DFT results

Compound & Symmetry & Case & Functional & Remark & Result & expt. \\
\hline
triclinic Hg6S2TeSe3 & P1, triclinic & - & HSE06 & - & mixing energy relative to Hg3SSe2 and Hg3STe2 in the Cc structure 3.792 meV atom⁻¹ & - \\
Al2NP & Pmc21 & - & HSE06 & - & computed E_gap 1.45 eV & - \\
hexagonal BiSeCl & P63mc, hexagonal & on the lattice of BiSeBr & DD-RSH-CAM & - & computed E_gap 2.42 eV & - \\
monoclinic hafnium vanadium selenide HfVSe4 & P2/m, monoclinic & - & vdW-DF2 & - & magnetization M 0.18 μ_B/atom & - \\
La5LiS8 & I-4 & - & mBEEF & - & computed E_gap 2.53 eV & - \\
rhombohedral Be3Zn2Se2Te3 & R3m, rhombohedral & - & r2SCAN & - & computed Eg^dir 1.597 eV & - \\
Au2CuVTe4 & P-42m & - & PET-MAD-S 1.6 (machine-learned potential) & - & Hill shear modulus 15.83 GPa; E_Hill 41.32 GPa; elastic constant C11 59.98 GPa; elastic constant C12 26.82 GPa; elastic constant C13 22.87 GPa; elastic constant C33 53.89 GPa & - \\
rhombohedral scandium indium sulfide Sc2InS & R-3m, rhombohedral & - & r2SCAN & - & computed E_gap 0.00 eV & - \\
trigonal La2SSeH2 & P-3m1, trigonal & on the lattice of Y2SSeH2 & PBEsol & - & static εr 12.5 & - \\
orthorhombic francium copper silver oxide Fr2CuAgO4 & Amm2, orthorhombic & +3% uniaxial strain along [100] & PBEsol & - & computed Eg^dir 1.114 eV & - \\
InGa3BAs5 & R3m & - & PET-OMat-S (machine-learned potential) & - & formation energy from the elements -0.09 eV/atom & - \\
tetragonal cobalt iridium nickel silicide CoIr2NiSi2 & I-4, tetragonal & - & PBEsol & - & polycrystalline longitudinal sound velocity 5.290 km s⁻¹; vt (polycrystal) 2.458 km s⁻¹; Debye temperature derived from elastic moduli 346.9 K & - \\
monoclinic intermetallic Ta10NbV & C2/m, monoclinic & - & PBEsol & - & bulk modulus B 204 GPa & - \\
rhombohedral cesium iridium sulfide CsIrS2 & R-3m, rhombohedral & - & PBEsol & - & static εr 12.7 & - \\
cubic intermetallic VRu2Cd & Fm-3m, cubic & at 10 GPa & HISS+SOC & - & atomic volume 13.8 Å^3/atom & - \\
orthorhombic Al2B3N5 & Imm2, orthorhombic & -2% biaxial strain in the (001) plane & r2SCAN & - & largest Al–ligand distance in the first coordination shell 1.861 angstrom; strain perpendicular to the (001) plane 1.317 % & - \\
CaAg3Au2 & Imm2 & - & HSE06 & - & atomic volume 20.3 Å^3/atom & - \\
rhombohedral Rb2PbSe2O8 & R-3m, rhombohedral & - & rVV10 & - & effective mass of electrons 0.60 m_e & - \\
cubic intermetallic Ti2WPt & Fm-3m, cubic & - & r2SCAN & doubtful & DOS near EF (about ±0.2 eV) 0.239 states/eV per atom & - \\
trigonal Bi4S4ICl3 & P3m1, trigonal & - & r2SCAN+D3(BJ) & - & highest zone-center phonon frequency of the computed cell 263.8 cm-1; mixing energy relative to BiSCl and BiSI in the P3m1 structure 4.225 meV atom⁻¹ & - \\
NiAu3 & P4/mmm & - & HSE12s & - & computed E_gap 0.00 eV & - \\
Mo2Co3Ni & P-6m2 & - & PBEsol & doubtful & lowest Γ-point phonon frequency excluding acoustic modes (imaginary reported as negative) 75.21 cm-1 & - \\
tetragonal ordered Hf0.5Ti0.5O2 & I41/amd, tetragonal & - & PET-OMAD-S (machine-learned potential) & - & bulk modulus B 201 GPa & Hf0.5Ti0.5O2 (columbite-type (alpha-PbO2), disordered cations, Pbcn): bulk modulus = 147 GPa (ceramic, 300 K, high-pressure x-ray diffraction) \\
CaAg5 & F-43m & - & vdW-DF-cx & - & formation energy from the elements -0.15 eV/atom & - \\